crystal  symmetry  case  measured  method  result
tetragonal BaCa₂GaO₄F  I4/mcm  -1% isotropic strain within the (001) plane  -  DFT-HSE06  theoretical bandgap energy 6.02 eV
triclinic PN₂Cl₅  P1  -  -  GW (G0W0 from HSE06)  theoretical bandgap energy 7.01 eV
trigonal SrZrTeO₆  P312  -  -  DFT-r2SCAN  Debye temperature from elastic constants 404.3 K
rhombohedral ordered Mg₀.₅Zn₀.₅Se  R3m  -  -  r2SCAN+D4  average electron effective mass 0.16 m_e
hexagonal V₄C₂InSn  P6̄m2  keeping the V₄C₂SnGe lattice  -  SCAN+rVV10  near-Fermi-level density of states (DOS, window half-width ≈ 0.2 eV) 0.591 states/eV per atom
ZrTi4Co  P4/mmm  -  -  DFT-r2SCAN  magnetization M 0.06 μB per atom
hexagonal U₂Cr₃Si  P6₃/mmc  -  -  DFT-HSE06  theoretical bandgap energy 0.00 eV
cubic LaAlO3  Pm-3m  +2% biaxial strain in the (001) plane  unstrained LaAlO3 (Pm-3m): volume = 11.08 Å³/atom (diffraction)  DFT-r2SCAN  volume 11.1 Å³ per atom
TaPt6Sn  P4/mmm  on the lattice of TaPt6Ga  -  PET-MAD-S 1.6 (machine-learned potential)  C44 98.44 GPa; ν (Hill average) 0.332; longitudinal acoustic velocity (polycrystalline average) 4.230 km/s; speed of sound (shear waves, polycrystal) 2.120 km/s; Debye temperature from elastic constants 284.9 K
langasite-type Ca₃Al₃Si₂TaO₁₄  -  -  -  DFT-r2SCAN  heat of formation -3.35 eV/atom
tetragonal ordered Sc₀.₅Ga₀.₂₅Al₀.₂₅N  I4̄  -3% uniaxial deformation along [110]  -  DFT-r2SCAN  E_strain 5.522 meV per atom; longitudinal stress in uniaxial tension (+) or compression (−) -4.817 GPa
tetragonal Pb₄CdTe₅  I4/mmm  +2% isotropic strain within the (001) plane  -  LAK  theoretical lowest direct band-gap energy E_dir 1.287 eV